* rhombohedral IrCo3Ag (space group R3m): r²SCAN net magnetic moment μ 1.29 μB per atom
* orthorhombic FeCo2Rh (space group Pmm2): r²SCAN (remark: not the ground state) net magnetic moment μ 1.90 μB per atom
* triclinic Fe9Al8In4 (space group P1), +2.25% (100) biaxial strain, out-of-plane dimension fixed: r²SCAN net magnetic moment μ 0.95 μB per atom
* FeCo3Zn4 (space group P4/mmm), +3% biaxial strain in the (001) plane, other dimensions held: r²SCAN net magnetic moment μ 0.88 μB per atom
* monoclinic MnAt2 (space group C2/m): HSE06+D3(BJ) net magnetic moment μ 0.00 μB per atom
* NbCu7 (space group Fm-3m), +0.8% biaxial strain in the (001) plane: PBEsol (remark: doubtful: a missing or small moment may come from starting with too little spin, or none) net magnetic moment μ 0.00 μB per atom
* rhombohedral Pd2PtNi3 (space group R-3m), at the lattice parameters of Co2PtNi3: PBEsol net magnetic moment μ 0.49 μB per atom
* rhombohedral NiGaGe2O6 (space group R3): TM net magnetic moment μ 0.18 μB per atom
* orthorhombic NiPt2Cu3 (space group Pmmm): PBEsol net magnetic moment μ 0.16 μB per atom
* Mo2Ru7Co3 (space group Pm), +4.5% shear strain between [100] and [010]: PBEsol net magnetic moment μ 0.03 μB per atom
* AlB2-type CrB2 (space group P6/mmm), +2% biaxial strain in the (0001) plane: BLYP+SOC net magnetic moment μ 0.17 μB per atom
* tetragonal Pd6NiAg (space group P4/mmm), uniaxially strained by +1% along [001]: PBEsol (remark: doubtful) net magnetic moment μ 0.16 μB per atom
* CuFePb (space group P4/nmm), on the lattice of CuFeSb: PBEsol net magnetic moment μ 0.70 μB per atom
* Fe4CoRh (space group F-43m): LDA net magnetic moment μ 1.68 μB per atom
* β-RbCrCl3 (space group C2/m): MS-B86bl net magnetic moment μ 0.80 μB per atom
* tetragonal Mn7Pt (space group P4/mmm): PBEsol (remark: not the ground state; doubtful) net magnetic moment μ 0.34 μB per atom
* rhombohedral GdYP2 (space group R-3m): PBEsol net magnetic moment μ 1.74 μB per atom
* monoclinic ordered MnSi0.5Ge0.5 (space group P21): HSE06 net magnetic moment μ 1.19 μB per atom; vs expt.: MnSi0.5Ge0.5 (alloy, B20 cubic chiral, P213): saturation moment per atom 0.5 μB (high-field magnetization)
* tetragonal Ba2YFe3O8 (space group P4/mmm): vdW-DF-cx net magnetic moment μ 0.89 μB per atom
* trigonal VPt2Se6 (space group P-3m1): TM net magnetic moment μ 0.14 μB per atom
* antifluorite K2OsBr6: SCAN net magnetic moment μ 0.22 μB per atom
* FePdAs (space group P4/nmm), on the lattice of FePdP: revTPSS net magnetic moment μ 0.33 μB per atom
* cubic MnS (space group Fm-3m): HSE06 (remark: not the ground state) net magnetic moment μ 2.50 μB per atom
* orthorhombic PtCuF4 (space group Immm): HSE06 (remark: doubtful: the k-mesh, or the interpolation on it, may be too coarse) net magnetic moment μ 0.11 μB per atom
* tetragonal CrAu3 (space group I4/mmm): PBEsol net magnetic moment μ 1.03 μB per atom
* Sc2Co9Ga (space group P4/mmm): HSE06 net magnetic moment μ 1.04 μB per atom
* tetragonal FeIr2Zn (space group P4/mmm), under biaxial strain of +2% in the (001) plane: MVS net magnetic moment μ 0.03 μB per atom
* tetragonal ErIrSi3 (space group I4mm), uniaxially strained by +1.6% along [001]: r²SCAN net magnetic moment μ 0.52 μB per atom
* monoclinic Ba2VO3 (space group C2/m): LDA net magnetic moment μ 0.00 μB per atom
* YCr2Ge2 (space group I4/mmm): AM05 net magnetic moment μ 0.00 μB per atom
* Fe3Si (space group Fm-3m): r²SCAN net magnetic moment μ 1.70 μB per atom; vs expt.: saturation moment per atom 1.21 μB (D0_3 (AlFe3 type), 6.5 K)
* triclinic C12H36Cl12O6S6Tc3 (space group P-1): r2SCAN+rVV10 net magnetic moment μ 0.12 μB per atom